First-principles data

PBEsol run on K4ZnP2 [R-3m] finished: heat of formation = -0.41 eV atom⁻¹
HSEsol run on Pb2SSe [R-3m], neutral S-on-Se antisite, 28-atom cell finished: calculated largest Eg near the Fermi energy = 0.895 eV, calculated ε(lowest unoccupied) − ε(highest occupied) = 0.895 eV; vs measured: undoped PbS0.5Se0.5 (alloy, Fm-3m): band gap = 0.33 eV (300 K)